the TiGeSi(110) surface (space group #22) (t_film = 6.3 Å) was studied in r2SCAN (remark: doubtful: it includes the strain energy of another functional's geometry), where its specific surface energy equals 1.61 J/m2.
Within r2SCAN, the (010) surface of PdNiSi2 (space group Pmn21) (16.1 Å film) is found to have a density of states within about 0.2 eV of the Fermi energy of 0.385 states/eV per atom.
Neutral antisite boron on the aluminum sublattice in FeAl2B6 (space group #12) (27-atom supercell) was studied in PBEsol (remark: doubtful), where its total spin magnetic moment of the cell equals 5.821 μB.
A neutral Mg interstitial in MgZn2O3 (space group P3m1) (under +0.75% of biaxial strain in the (0001) plane ({111} on the underlying cubic axes), 24-atom cell, from the pure elements) was studied in MACE-MPA-0+D3(BJ) (machine-learned potential), where its defect formation energy equals 1.10 eV.
NbW2Mo3S6Se6 (space group #189) was studied in MACE-MPA-0 (machine-learned potential) (remark: doubtful: it includes the strain energy of another functional's geometry), where its heat of formation equals -0.77 eV/atom.
Within PBE, HgMgZn2S2Se2 (space group P1) is found to have a directionally averaged hole effective mass (harmonic mean) of 0.284 m₀ and an alloy formation enthalpy from the Cm parent compounds HgZn3S2Se2 and HgMg3S2Se2 of 10.85 meV/atom.
polar orthorhombic zirconium dioxide was studied in HSE06@PBE, where its calculated minimum direct band gap equals 6.021 eV. Experiment gives ZrO2 (monoclinic, P21/c) a smallest direct gap of 5.3 eV (electron energy loss spectroscopy).
Within PBE+D3(BJ), a 2D sheet of MoSTe (space group #160) (3-layer slab) (remark: doubtful) is found to have a workfunction of 3.37 eV.